Compound  Space group  experimental value  Method  Result
Cs$_{6}$AuSbTe  P-6  -  r2SCAN+rVV10  ρ$_{calc}$ 4.62 g cm⁻³; decomposition energy (negative if stable) 77 meV atom⁻¹; atomisation energy per atom 2.20 eV/atom
MgAl$_{2}$Si$_{2}$  P-3m1  -  r2SCAN meta-GGA  net magnetic moment μ 0.00 Bohr magnetons per atom
TiCuSi  Pnma  -  r2SCAN meta-GGA  net magnetic moment μ 0.00 Bohr magnetons per atom
CsCuO  P4/mmm  CsCuO (Ama2): volume = 25.60 Å³/atom (diffraction)  r2SCAN meta-GGA  atomic volume 23.7 A^3/atom
filled skutterudite LaOs$_{4}$P$_{12}$  -  -  DFT (PBE)  ρ$_{calc}$ 7.83 g cm⁻³; decomposition energy (negative if stable) -24 meV atom⁻¹; atomisation energy per atom 5.33 eV/atom; total DOS at the Fermi energy 0.32 per eV per atom
orthorhombic HgO  -  -  DD-RSH-CAM with spin-orbit coupling  calculated E$_{g}$^dir − E$_{g}$ (DD-RSH-CAM) 0.00 eV
IrSCl$_{3}$  Cm  -  r2SCAN+rVV10  atomic volume 23.3 A^3/atom
CrP$_{2}$O$_{6}$  C2/m  -  r2SCAN+U  ρ$_{calc}$ 2.89 g cm⁻³
NaGaGe$_{2}$O$_{6}$ clinopyroxene  -  -  r2SCAN+rVV10  shear modulus μ 54 GPa; modulus of elasticity in tension 138 GPa
Sr$_{5}$AuBi$_{3}$  P6$_{3}$/mcm  -  HSE06 hybrid DFT  calculated band gap E$_{g}$ 0.00 eV
MnSnO4  P21/c  -  r2SCAN+rVV10  atomic volume 10.5 A^3/atom
UWO$_{5}$  P222$_{1}$  -  r2SCAN+U  ρ$_{calc}$ 8.49 g cm⁻³; decomposition energy (negative if stable) 16 meV atom⁻¹
Sr$_{2}$SnTe$_{3}$  Imm2  -  r2SCAN+rVV10  calculated band gap E$_{g}$ 1.03 eV
Cs$_{3}$Tl$_{3}$SnBi$_{2}$  Pmn2$_{1}$  -  DFT (PBE)  net magnetic moment μ 0.00 Bohr magnetons per atom
NbReSi  P-62m  -  r2SCAN meta-GGA  bulk elastic modulus 262 GPa
SrNi$_{2}$In$_{3}$  P6/mmm  -  DFT (PBE)  E$_{f}$ -0.20 eV/atom